Calculated properties

TiMoC [P3m1], (10-10) plane strained biaxially by +1.2%
functional: PET-OMat-S (machine-learned potential)
remark: doubtful: the cells may differ in a second way, such as a distortion that only some of them made, so their differences needn't come from the stated change
strain energy E_s: 3.747 meV per atom
avg. in-plane stress (+ = tension): 4.165 GPa

colquiriite-type LiCaCrF6
functional: PBE+U
maximum spin magnetic moment on a single atom: 2.892 μ_B

CuPbP2 [I-42d]
functional: PET-OMat-S (machine-learned potential)
remark: without LO-TO splitting
ω_max(Γ): 317 cm^-1

Ba2VTaO6 [P4/mmm]
functional: GGA-PBEsol
atomic volume: 13.0 A^3/atom

beta-Mg3As2, (10-10) plane strained biaxially by +1%
functional: PBE+D3(BJ)
directional harmonic mean hole mass ⟨1/m_h*⟩⁻¹: 0.152 m_e
strain energy E_s: 1.248 meV per atom
avg. in-plane stress (+ = tension): 0.951 GPa

ZrMo3Te8 [Pm], external pressure of 2 GPa
functional: vdW-DF-cx
calculated band gap: 0.00 eV

MgZnSe2 [R3m]
functional: MACE-MPA-0 (machine-learned potential)
formation energy: -0.98 eV per atom

TaReS3Te [P3m1]
functional: rev-vdW-DF2
electronic DOS in a window of about ±0.2 eV centered on the Fermi energy: 0.704 states/eV per atom

HfTiGe2Si2 [F222], (001) plane strained biaxially by +2.4%
functional: r²SCAN
atomic volume: 16.5 A^3/atom

Te2MoO9 [Cmmm]
functional: SevenNet-l3i5 (machine-learned potential)
remark: without LO-TO splitting
ω_max(Γ): 874 cm^-1

KYF2I2 [R3m]
functional: PBE+rVV10L
directional harmonic mean hole mass ⟨1/m_h*⟩⁻¹: 0.757 m_e

Ag2GeTe3 [Cc]
functional: MACE-MPA-0 (machine-learned potential)
min. optical phonon freq. at Γ (imag. as negative): 23.49 cm^-1

Pt3Ge [C2/m], external pressure of 12 GPa
functional: MACE-MPA-0 (machine-learned potential)
remark: doubtful
atomic volume: 14.8 A^3/atom

TiVN2 [Pmm2], (010) plane strained biaxially by -1%
functional: r²SCAN
a-axis lattice constant: 2.636 Å
lattice constant b: 2.832 Å
c-axis lattice parameter: 4.828 Å
theoretical density: 5.842 g/cm³
mean nearest-neighbour distance: 2.070 Å
minimum first-shell distance around V: 2.045 Å

cubic ZrO2
functional: LDA
theoretical density: 6.417 g/cm³
mean nearest-neighbour distance: 2.180 Å
a-axis lattice constant: 5.034 Å
average Zr-site bond length (8 nearest neighbors): 2.180 Å
lab value: density = 5.9 g/cm³ (cubic, stabilised with CaO), a = 5.117 Å (cubic fluorite, high-temperature phase)

Si2CGe [P3m1], at 8 GPa
functional: LDA
a-axis lattice constant: 3.309 Å
c-axis lattice parameter: 11.63 Å
theoretical density: 4.239 g/cm³
mean nearest-neighbour distance: 2.016 Å

InSbTe4 [Cmmm]
functional: GGA-PBEsol
formation energy: 0.15 eV per atom

MgCO3 [Pnma]
functional: PBEsol+D3
electron effective mass: 1.79 m_e

W3Ta5 [P2/m]
functional: PET-MAD-S 1.6 (machine-learned potential)
min. optical phonon freq. at Γ (imag. as negative): 101.0 cm^-1

cubic CsPbBr3 [Pm-3m], +1.5% uniaxial strain along [110]
functional: LDA
directional harmonic mean hole mass ⟨1/m_h*⟩⁻¹: 0.137 m_e
lab value: unstrained CsPbBr3 (Pnma): hole mass = 0.24 m_e (single crystal, angle-resolved photoelectron spectroscopy)

SnGe3 [R3m]
functional: PBE+D3(BJ)
atomic volume: 26.3 A^3/atom

W4BO [I-4m2]
functional: GGA-PBE
formation energy: -0.11 eV per atom

Ta2N [I4_1/amd]
functional: GGA-PBE
calculated band gap: 0.00 eV
lab value: Ta2N (phase not stated): band gap = 0 eV (metallic, no gap)

51R-SiC [R3m], +2% biaxial strain in the (0001) plane
functional: GGA-PBEsol
atomic volume: 10.7 A^3/atom
lab value: unstrained SiC (51-layer polytype, R3m): volume = 10.34 Å³/atom (diffraction)

NiPdSi2 [P2_1]
functional: r²SCAN
electronic DOS in a window of about ±0.2 eV centered on the Fermi energy: 0.269 states/eV per atom

Nb2InC MAX phase, (11-20) plane strained biaxially by +0.75%
functional: GGA-PBEsol
atomic volume: 15.6 A^3/atom

SnGe [P3m1], (0001) plane strained biaxially by +1.2%
functional: GFN1-xTB (tight binding)
atomic volume: 29.0 A^3/atom

TaNbCN [Cm], Cm site ordering, fraction of unlike pairs = 75%
functional: r²SCAN
calculated band gap: 0.00 eV

In2GaB2Sb5 [Imm2]
functional: MACE-MPA-0 (machine-learned potential)
VRH shear modulus G: 20.12 GPa
E_Hill: 53.68 GPa
isotropic Poisson ratio (VRH): 0.334
theoretical Vickers hardness (H_v, empirical model): 3.037 GPa
aggregate compressional wave velocity V_P: 3.752 km s⁻¹
transverse sound velocity v_t of the polycrystalline aggregate: 1.872 km s⁻¹

FeTaO4 [F222]
functional: mBJ
calculated band gap: 2.79 eV

V2WMo [Fm-3m]
functional: GGA-PBE
calculated band gap: 0.00 eV

Li2CuS2 [P-4m2], P-4m2 order with 33% unlike pairs
functional: vdW-DF2
atomic volume: 18.1 A^3/atom